DFT results

Formula, Symmetry, Theory, Remark, Result, expt.
rhombohedral Sr3BiO6, #148, OFR2, doubtful: it includes the strain energy of another functional's geometry, formation energy -2.06 eV atom⁻¹, -
B20 RuGe, -, HSE06, -, calculated direct band gap 0.730 eV, "band gap 0.15 eV (B20 cubic, ceramic, electrical resistivity)"